DFT results

DFT (r2SCAN) predicts that TaBa<sub>2</sub>O<sub>4</sub> [I4/mmm, tetragonal] (4 GPa) has a lowest optical phonon at the zone centre (negative if imaginary) of 97.93 cm⁻¹.

SCAN+rVV10 gives Al<sub>2</sub>GaSb<sub>3</sub> [P3m1, trigonal] a volume of 29.0 Å³/atom.

GW (G0W0 from HSE06) gives AuY<sub>2</sub>LiO<sub>2</sub>Te<sub>2</sub> [P-4m2, tetragonal] (+0.8% uniaxial strain parallel to [100]) a computed band gap of 1.66 eV.

TM predicts that ordered AlP<sub>0.5</sub>As<sub>0.5</sub> [R3m, rhombohedral] (keeping the Ga<sub>2</sub>PAs lattice) has a computed smallest direct gap of 2.207 eV.

DFT (PBEsol) gives SrO<sub>2</sub> [Immm, orthorhombic] a volume of 14.9 Å³/atom. When SrO2 (I4/mmm) is measured, the volume is 13.76 Å³/atom (diffraction).

hybrid DFT (HSE06) predicts that ordered Na<sub>0.5</sub>K<sub>1.5</sub>S [P-4m2, tetragonal] has an energy of formation of -1.10 eV/atom.

hybrid DFT (HSE06) predicts that ordered Si<sub>0.5</sub>Ge<sub>0.5</sub> [P-6m2, hexagonal] has a computed band gap of 0.94 eV. Experimentally, Si0.5Ge0.5 (alloy, amorphous) has an optical gap of 1.43 eV (film, hydrogenated a-Si,Ge:H, about 50 at.% Ge, magnetron sputtered, Tauc plot).

DFT (r2SCAN) gives ordered SrS<sub>0.8</sub>Se<sub>0.2</sub> [C2/m, monoclinic] a lowest optical phonon at the zone centre (negative if imaginary) of 79.47 cm⁻¹, a mean lattice thermal conductivity at 300 K of 6.975 W/(m K) and a mean lattice thermal conductivity at 300 K with a single isotope of each element of 7.048 W/(m K).